Calculated properties

CdS3Se3Zn5 (Cm) by SevenNet-0 (machine-learned potential) → heat of formation -0.7 eV/atom
Sr2GaSbO6 (Fm-3m) by PET-OMat-S (machine-learned potential) → vL (polycrystal) 6.578 km s⁻¹, isotropic aggregate VS 3.778 km s⁻¹, elastic Debye temperature θD 535.2 K
Ca3Na2Te4 (P-43m) by LDA → cell volume per atom 39 Å³/atom
Br2CuO2Sr2 (I4/mmm) by LDA (remark: doubtful: it includes the strain energy of another functional's geometry) → heat of formation -2.4 eV/atom
O6Pb2SnTi (Fm-3m), +1% strain applied along the [110] axis by PBEsol → calculated smallest direct gap 2.550 eV
AgCu2Pt (C2/m) by LDA (VWN) → electronic density of states near the Fermi level (within about 0.2 eV) 0.368 states/eV per atom, average band velocity magnitude at EF 7.052 10⁵ m/s
Ga2SSe (P6_3mc), -1% strain applied along the [1-100] axis by PBE+D3(BJ) → min. optical phonon freq. at Γ (imag. as negative) 21.50 cm⁻¹
GdO6SbSr2 (Fm-3m) by PBE+U → unit-cell parameter a 8.463 Å
Cr2KO6Y (P4/mmm) by PET-OMat-S (machine-learned potential) (remark: without LO-TO splitting) → highest phonon wavenumber at q = 0 (without LO–TO splitting) 623 cm⁻¹
C8Co6Ta7 (P6/m) by PBE → magnetization M 0.0 Bohr magnetons per atom
AsAuCa (P6_3/mmc), (10-10)-plane biaxial strain: +2%, cell clamped out of plane by vdW-DF-cx → strain energy 7.851 meV/atom, direction-averaged in-plane stress σip (positive for tension) 2.645 GPa
B3 zinc oxide by PBE → calculated smallest direct gap 0.714 eV [lab value: band gap 3.27 eV (zinc blende)]
HfO6Si2 (C222), biaxial ε∥ = -2.4%, (100) plane by PBE → unit-cell parameter a 5.364 Å, b lattice parameter 9.705 Å, unit cell dimension c 5.902 Å, mass density 3.574 g/cc, mean nearest-neighbour (NN) spacing 1.666 Å, shortest Hf–neighbor distance in the first coordination shell 1.943 Å
hexagonal tungsten trioxide (P6/mmm) by PBEsol → cell volume per atom 15 Å³/atom [lab value: volume 14.99 Å³/atom (diffraction)]
AlAs4Ga3 (Amm2) by HSE06 → calculated smallest direct gap 1.350 eV [lab value: Ga0.75Al0.25As (alloy, F-43m): band gap 1.81 eV (film, 300 K, direct, reflectivity)]
tin dioxide (P6_222) by r2SCAN+D3(BJ) (remark: doubtful: it includes the strain energy of another functional's geometry) → heat of formation -1.4 eV/atom [lab value: SnO2 (tetragonal, P42/mnm): formation enthalpy -580.7 kJ/mol (298 K)]
BaCa2Sn2Sr (Pmn2_1), under +3.6% shear between [001] and [100] by PET-OMAD-S (machine-learned potential) → strain energy 3.307 meV/atom, shearing stress 0.853 GPa
S7SeSn3Ti, isolated sheet by HSE03 → ionization potential 7.0 eV
gamma-Cu3Sn (Fm-3m) by WC → electronic density of states near the Fermi level (within about 0.2 eV) 0.206 states/eV per atom, average band velocity magnitude at EF 12.69 10⁵ m/s
Co6Ge5SiZr (P6mm) by PBEsol → calculated band gap Eg 0.0 eV
Ag3Fe2Ni3 (P4mm) by PBEsol → magnetization M 1.0 Bohr magnetons per atom
Al2C3Cs3Nb (P-62m) by PBE → cell volume per atom 23 Å³/atom
In2GaAlO6 (P-6m2), -1.5% biaxial strain in the (11-20) plane by PBE → unit-cell parameter a 3.305 Å, unit cell dimension c 11.94 Å, mass density 6.118 g/cc, mean nearest-neighbour (NN) spacing 1.965 Å, shortest In–neighbor distance in the first coordination shell 2.182 Å, maximum distance from In to its first-shell neighbors 2.206 Å
InSb (Pmmn) by CHGNet 0.3.0 (machine-learned potential) (remark: doubtful: the cell is unstable against strain in DFT) → B0 32 GPa [lab value: InSb (zincblende, F-43m): bulk modulus 47.4 GPa]
Pb3Ga5 (C222) by PET-MAD-S 1.6 (machine-learned potential) → cell volume per atom 24 Å³/atom
Ba2O9SrTi3 (Pmm2), under +4.5% shear between [100] and [001] by rigid-ion Morse (force field) (remark: doubtful) → strain energy 10.36 meV/atom, shearing stress 5.870 GPa
Ge2S5Sc2 (P-3m1) by LDA → directionally averaged hole effective mass (harmonic mean) 0.398 m_e, VRH shear modulus G 30.65 GPa, aggregate Young's modulus Y (VRH) 77.39 GPa, stiffness matrix element C11 128.9 GPa, stiffness matrix element C12 34.75 GPa
LaMoO6RbSr (F-43m) by HSE06@PBE → calculated smallest direct gap 3.688 eV
cadmium tin arsenide (R3m), lattice parameters set to PbSnAs2 values by PBE+D3(BJ) → mean nearest-neighbour (NN) spacing 2.557 Å, mean bond length between the Cd site and its 3 nearest neighbours 2.463 Å
Zr5C2N3 (R-3m) by PET-OMAD-S (machine-learned potential) → VRH shear modulus G 146.7 GPa, aggregate Young's modulus Y (VRH) 362.9 GPa, stiffness matrix element C11 417.4 GPa, stiffness matrix element C12 125.9 GPa, stiffness matrix element C13 149.3 GPa, stiffness matrix element C33 386.9 GPa
CoO6TeV (P4_2nm) by PBE+U → heat of formation -1.8 eV/atom
InGa6As7 (R3m), at 2 GPa by PBEsol → cell volume per atom 23 Å³/atom